Computed values

At the r²SCAN level, the oxygen-sulfur pair (O$_{\mathrm{N}}$–S$_{\mathrm{N}}$) in zincblende BN shows an energy of the lowest-lying structure found with net charge +2 and pair distance 3.61 Å, referenced to the closest pair of -0.19 eV.
According to r2SCAN with HSE06 band edges, a substitutional potassium impurity at the barium site in 9R perovskite BaSiO$_{3}$ (6c site at fractional coordinates (0, 0, 0.21), growth optimized for forming this defect) (remark: further charges may be stable) has a defect formation energy at the valence band maximum (q = +1) of 1.98 eV, a defect formation energy at the valence band maximum (q = 0) of 1.05 eV and a defect formation energy at the valence band maximum (q = -1) of 1.96 eV.
At the r2SCAN with HSE06 band edges level, the magnesium self-interstitial in MgP$_{2}$O$_{6}$ (C2/c) (optimal growth conditions for forming the defect) (remark: further charges may be stable) shows a defect formation energy at the valence band maximum (q = +2) of -4.51 eV, a defect formation energy at the valence band maximum (q = +1) of -0.03 eV and a defect formation energy at the valence band maximum (q = 0) of 3.88 eV.
According to r²SCAN, a neutral phosphorus vacancy in calcium nickel phosphide CaNi$_{2}$P$_{2}$ (I4/mmm) (at the P-rich extreme) has a formation energy of the unrelaxed defect of 3.13 eV and a net magnetic moment change Δμ of 0.0 μB.
According to HSE06, S migration by the interstitial mechanism in InGaZnO4 (P2/m) (ordered crystalline, charge 0) has a migration energy along [0 1 0] of 0.57 eV.
According to r²SCAN, the (10-1) SrCu(OH)$_{4}$·H$_{2}$O surface (P2/c) (H termination above a half layer of O, H, H, SrO, H and 2 O, from the bulk band edges) has a VBM depth below vacuum of 4.3 eV.
According to CCSD(T) embedded in RPA+, V$_{\mathrm{K}}$ migration in potassium chloride KCl (q=-1) has a migration barrier for a nearest-neighbor hop of 4.45 Å of 0.70 eV.
According to r²SCAN, the (110) B2 YAu surface (YAu termination above YAu) has a surface energy per unit area of 1.1 J/m^2.
At the r²SCAN level, a (101)-oriented surface of barium holmium palladium oxide BaHo$_{2}$PdO$_{5}$ (P4/mbm) (Ho termination above O) shows a surface relaxation Δz of the outer Ho atoms (relative to the slab center, outward positive) of -0.31 Å.
According to r²SCAN, the (110) surface of Cu2ZnSnS4 (Pmn21) (ending in S over Zn, from the bulk band edges) has an E$_{vac}$ − E$_{CBM}$ of 4.5 eV.
When SbSeI (Pnma) is measured, the volume is 31.15 Å³/atom (diffraction). At the r2SCAN+rVV10 level, SbSeI (P2$_{1}$/m) shows an atomic volume of 34 Å3/atom.
At the r²SCAN level, the (001) B19 TiPd surface (Pd termination above Ti) shows a surface relaxation Δz of the outer Pd atoms (relative to the slab center, outward positive) of -0.10 Å.
At the r²SCAN level, the (110) surface of LaNi4Sn (Cmmm) (ending in Ni over NiSn) shows a vacuum work function of 4.5 eV.
At the r2SCAN+rVV10 level, the (10-11) Sr$_{3}$Te$_{2}$Se surface (P-3m1) (a half layer of Sr termination above Te, Sr and Se) shows a surface relaxation Δz of the outer Sr atoms (relative to the slab center, outward positive) of -0.09 Å.
According to r²SCAN, the carbon-hafnium pair (C$_{\mathrm{N}}$–Hf$_{\mathrm{Si}}$) in β-Si$_{3}$N$_{4}$ (P6$_{3}$/m) (remark: some electrons of C_N–Hf_Si(-2) may be the host's own) has an E$_{b}$ (C$_{\mathrm{N}}$′ + Hf$_{\mathrm{Si}}$′ -> (C$_{\mathrm{N}}$-Hf$_{\mathrm{Si}}$)′′, positive if bound) of -0.89 eV.
According to r2SCAN+rVV10 with HSE06 band edges, a cadmium-on-erbium antisite defect in cesium erbium cadmium telluride CsErCdTe$_{3}$ (Cmcm) (optimal growth conditions for forming the defect) (remark: further charges may be stable) has a defect formation energy at the valence band maximum (q = +1) of 1.09 eV, a defect formation energy at the valence band maximum (q = 0) of 0.82 eV and a defect formation energy at the valence band maximum (q = -1) of 1.22 eV.